1. BaMgAg<sub>2</sub> in R-3m: r2SCAN meta-GGA mean atomic volume 29 Å³ per atom
2. MgZnSeS in P1, under biaxial strain of +1.2% in the (001) plane: r2SCAN meta-GGA mean atomic volume 23 Å³ per atom
3. In<sub>2</sub>PBi in I-42d: DFT-LDA mean atomic volume 30 Å³ per atom
4. chalcopyrite cadmium silicon arsenide, under biaxial strain of -1% in the (100) plane: DFT (PBEsol) mean atomic volume 23 Å³ per atom
5. ordered TiS<sub>0.5</sub>Se<sub>1.5</sub> in Pm: r²SCAN+D3(BJ) mean atomic volume 21 Å³ per atom
6. TaIrAl in I4mm: HSE06 hybrid DFT mean atomic volume 15 Å³ per atom
7. stannite Cu2HgGeS4 in I-42m, +1% biaxial strain in the (110) plane: r2SCAN meta-GGA mean atomic volume 20 Å³ per atom [measured: unstrained Cu2HgGeS4 (I-42m): volume 19.84 Å³/atom (diffraction)]
8. CdMnSn in P4/nmm: r²SCAN+rVV10 (remark: not the ground state) mean atomic volume 21 Å³ per atom
9. CaYCu2Ga4 in Amm2: PET-OMat-S (machine-learned potential) mean atomic volume 18 Å³ per atom
10. gadolinium vanadate (GdVO<sub>4</sub>) in P4/nbm, -2% uniaxial strain parallel to [110]: HSE06 hybrid DFT mean atomic volume 12 Å³ per atom [measured: unstrained GdVO4 (I41/amd): volume 13.86 Å³/atom (293 K, diffraction)]
11. Y4N2BrCl5 in Cm: r²SCAN+D3(BJ)-ATM mean atomic volume 23 Å³ per atom
12. La<sub>2</sub>PdSi in Amm2: DFT (PBEsol) mean atomic volume 25 Å³ per atom
13. Pb<sub>3</sub>Zn<sub>3</sub>Se<sub>5</sub>Te in P3m1: DFT (PBEsol) mean atomic volume 30 Å³ per atom
14. In3AlP3As in Amm2: DFT (PBEsol) mean atomic volume 25 Å³ per atom
15. Pd2Si in P-62m: DFT (PBEsol) mean atomic volume 14 Å³ per atom [measured: volume 13.94 Å³/atom (diffraction)]
16. NbPtCu<sub>2</sub> in P4/mmm: HSE06 hybrid DFT mean atomic volume 15 Å³ per atom